[PBE+D3(BJ)] AgO4I (I-42m), (001)-plane biaxial strain: +2.4%: cell volume per atom = 16.7 Å3/atom; vs measured: unstrained AgO4I (I41/a): volume = 14.51 Å³/atom (diffraction)
[DFT (PBEsol)] ordered Mg0.5Cd0.5Te (I-42d): formation energy per atom = -0.60 eV atom⁻¹
[SevenNet-l3i5 (machine-learned potential)] SbFeO3 (R3m): cell volume per atom = 13.6 Å3/atom
[DFT (r2SCAN)] K6OBr4 (R-3c): D_calc = 2.652 g cm⁻³, average nearest-neighbor distance = 2.859 Å, lattice constant a = 12.51 Å, c lattice constant = 15.82 Å, average distance from the K site to its first coordination shell = 2.583 Å
[PET-OMat-S (machine-learned potential)] NiCuAl (I4mm), (100)-plane biaxial strain: +2%: energy relative to the unstrained structure = 1.742 meV per atom, direction-averaged in-plane stress σip (positive for tension) = 1.393 GPa
[DFT (PBEsol)] M'-yttrium tantalate (P2/c): calculated minimum vertical band gap = 4.379 eV; vs measured: YTaO4 (C2/c): band gap = 5.0 eV (transmittance)
[DFT (PBEsol)] NiAs-type nickel(II) telluride (P6_3/mmc), ε = -3% along [0001], all other strain components zero: frequency of the lowest Γ-point optical mode (negative values denote imaginary frequencies) = 98.98 cm-1
[PBE+D3(BJ)] ordered W0.5Mo0.5S2 (P-6m2): cell volume per atom = 17.3 Å3/atom
[DFT (PBEsol)] ordered InAl0.5Ga0.5O3 (R3), shear strain of +2.25% between the [1-100] and [0001] directions: electron effective mass = 0.23 m0
[PET-MAD-S 1.6 (machine-learned potential)] Hf2AuCuSi4 (P-4m2), (110)-plane biaxial strain: -0.8%: cell volume per atom = 15.7 Å3/atom
[DFT-LDA] ordered Zr0.25Ti0.75Si0.5Ge0.5 (Pm): calculated E_gap = 0.00 eV
[DFT (PBEsol)] Zr2GeSiO8 (C2/m): calculated minimum vertical band gap = 1.280 eV
[SCAN] Pb3H5Br (Cmc2_1), at p = 4.5 GPa: density of states within about 0.4 eV of the Fermi energy = 0.089 states/eV per atom
[DFT (PBEsol)] ordered HgSe0.25Te0.5S0.25 (Aem2), (001)-plane biaxial strain: -1.5%: lattice constant a = 8.743 Å, lattice parameter b = 8.718 Å, c lattice constant = 12.79 Å, D_calc = 7.964 g cm⁻³, average nearest-neighbor distance = 2.641 Å, distance from tellurium to the closest atom in its first coordination shell = 2.795 Å
[PBE+D3(BJ)] β-indium(III) selenide (R-3m) (remark: without LO-TO splitting): highest Γ-point phonon frequency = 195 cm-1; vs measured: In2Se3 (3-layer polytype, R3m): highest zone-centre phonon = 250 cm⁻¹ (295 K, micro-Raman)
[SCAN] LaZrNO2 (I2_12_12_1): harmonic mean of the directional hole effective masses = 1.262 m0
[DFT (PBE)] o-hafnium oxide (Pca2_1) (remark: doubtful: it includes the strain energy of another functional's geometry): energy difference ΔE with respect to the fluorite structure = -55.26 meV per atom
[DFT-LDA] Pt3NiSi4 (Cmc2_1), (001)-plane biaxial strain: -3%: calculated E_gap = 0.00 eV
[DFT (PBEsol)] M′-neodymium tantalate, (010)-plane biaxial strain: +2%: cell volume per atom = 13.1 Å3/atom; vs measured: unstrained NdTaO4 (C2/c): volume = 13.12 Å³/atom (diffraction)
[PBEsol+SOC] NbSiC2 (P3m1) (remark: doubtful: it includes the strain energy of another functional's geometry): formation energy per atom = 0.13 eV atom⁻¹
[DFT (PBEsol)] ferroelectric lithium niobate (R3c), (11-20)-plane biaxial strain: +1.5%: calculated minimum vertical band gap = 3.382 eV; vs measured: unstrained LiNbO3 (R3c): smallest direct gap = 4.12 eV (optical absorption)
[DFT (PBE)] AlBN2 (P-4m2), (100)-plane biaxial strain: -1% (remark: doubtful): harmonic mean of the directional hole effective masses = 0.741 m0
[PET-MAD-S 1.6 (machine-learned potential)] Sc (R-3m), +1% biaxial strain in the (0001) plane: energy relative to the unstrained structure = 1.692 meV per atom, direction-averaged in-plane stress σip (positive for tension) = 1.061 GPa
[DFT (PBEsol)] Y2PdInSn4 (P4/mmm), under uniaxial strain of +1.5% in the [110] direction: average transverse strain = -0.512 %